Compound, Symmetry, System, lab value, Method, Remark, Result
strontium copper arsenide SrCu4As2, "R-3m, no. 166", (0001)-plane biaxial strain: -2%, unstrained SrCu4As2 (R-3m): volume = 17.08 Å³/atom (diffraction), MACE-MPA-0 (machine-learned potential), -, atomic volume 16.8 Å3/atom
MgAlCH, P4/mmm, +1.5% uniaxial strain along [110], -, RPBE, without LO-TO splitting, highest phonon wavenumber at q = 0 (without LO–TO splitting) 923 cm⁻¹
Sr2ScNbO6, Amm2, "+3% biaxial strain in the (010) plane, other dimensions held", -, HSEsol, "doubtful: the step to a band edge, which was taken from another method's bands, may not hold here", theoretical energy band gap 3.30 eV
TiV2NbO8, Pm, +6.75% shear strain between [010] and [100], -, GGA-PBE, "doubtful: the cells may differ in a second way, such as a distortion that only some of them made, so their differences needn't come from the stated change", minimum first-shell distance around Ti 1.878 Å; distance from titanium to the furthest atom in its first coordination sphere 1.977 Å
intermetallic AgSn, "P63/mmc, no. 194", -, -, GGA-PBEsol, -, formation enthalpy -0.01 eV atom⁻¹
tantalum niobium sulfide TaNbS5, "Pmn21, no. 31", -, -, GGA-PBE, -, atomic volume 32.3 Å3/atom
CoCrS2Cl2, -, free-standing 2D crystal, -, GGA-PBEsol, doubtful, vacuum work function 5.85 eV
Al6P5N, "P31m, no. 157", (0001)-plane biaxial strain: +2.4%, -, LAK, -, atomic volume 19.3 Å3/atom
cesium erbium selenide CsErSe4, "P4/nbm, no. 125", -1.6% [001] uniaxial strain, -, GGA-PBEsol, not the ground state, unit-cell edge length a 6.152 Å; lattice parameter c 8.845 Å; theoretical density 6.112 g/cm3; mean nearest-neighbour (NN) spacing 2.691 Å; minimum first-shell distance around Er 2.935 Å; distance from erbium to the furthest atom in its first coordination sphere 2.935 Å
LaCr2BO6, "R32, no. 155", shear strain of +2.25% between the [1-100] and [0001] directions, -, GGA-PBE, -, mean nearest-neighbour (NN) spacing 1.744 Å; minimum first-shell distance around B 1.443 Å; distance from boron to the furthest atom in its first coordination sphere 1.448 Å
lithium zirconium tungsten oxide Li2ZrWO6, "R3, no. 146", (0001)-plane biaxial strain: -0.5%, -, MACE-MPA-0 (machine-learned potential), -, atomic volume 11.2 Å3/atom
intermetallic Gd3RuRh4, "Cmcm, no. 63", -, -, PBE+U, -, atomic volume 19.2 Å3/atom